Computed values

Formula; Symmetry; System; Method; Remark; Work function Φ [eV]; experimental value
GaAlO3; R3m; 2D sheet, 3 layers; HSE06+D3(BJ); doubtful; 9.42; -
(010)-oriented InSn surface; C2/m; 8.5 Å film; PBEsol; -; 4.04; -
Pd; Fm-3m; (111) surface, 11.2 Å film; PBE; -; 5.22; work function 5.55 eV ((111) face)
(100)-oriented ordered NiGe0.5Si0.5 surface; Pmn21; 10.2 Å film; WC; -; 4.74; -
AgMg3; -; (0001) film, about 12 Å thick, with Cd for the outermost Ag; PBE; -; 3.51; -
(010)-oriented costibite cobalt antimony sulfide surface; -; 9.7 Å film; r2SCAN; -; 4.40; -
(110)-oriented fcc iridium surface; -; 16.3 Å film; r2SCAN; -; 4.95; work function 5.42 eV (single crystal, (110) face, recommended value from a review of measurements)
ordered LaCI0.5Br0.5; -; 2D sheet; optB86b-vdW; -; 4.76; -